First-principles data

Compound, Symmetry, Case, measured, Method, Remark, Result
monoclinic SnWO5, No. 6, +2.4% [100] uniaxial strain, -, DFT-PBE, -, calculated Eg 0.78 eV
Co3Pt2Pd2, I4/mmm, -, -, EAM (force field), doubtful: it relaxed to a cell whose proportions differ from the given one's by over 8%, bulk modulus 232 GPa
K2NiF4-type La2CoO4, -, +1% [100] uniaxial strain, unstrained La2CoO4 (Cmce): volume 13.50 Å³/atom (diffraction), DFT-PBE, -, mean atomic volume 13.5 Å³/atom
trigonal TiVCN, No. 156, -, -, LDA (VWN), -, calculated Eg 0.00 eV
trigonal Al3PAsSb, No. 156, fixed Ga3PAsSb cell, -, DFT (LDA), without LO-TO splitting, ω_max(Γ) 428 1/cm
tetragonal MgTiO3 (magnesium metatitanate), No. 99, -, "MgTiO3 (R-3): formation enthalpy -1570 kJ/mol (298 K, Kubaschewski's thermochemical tables)", DFT (LDA), -, formation energy per atom -3.11 eV/atom
CuAu-type NaBi, -, at p = 1 GPa, -, DFT-PBE, -, mean atomic volume 28.4 Å³/atom
CdHgSe2, P3m1, -2.4% uniaxial strain along [1-100], -, optB88-vdW, without LO-TO splitting, ω_max(Γ) 173 1/cm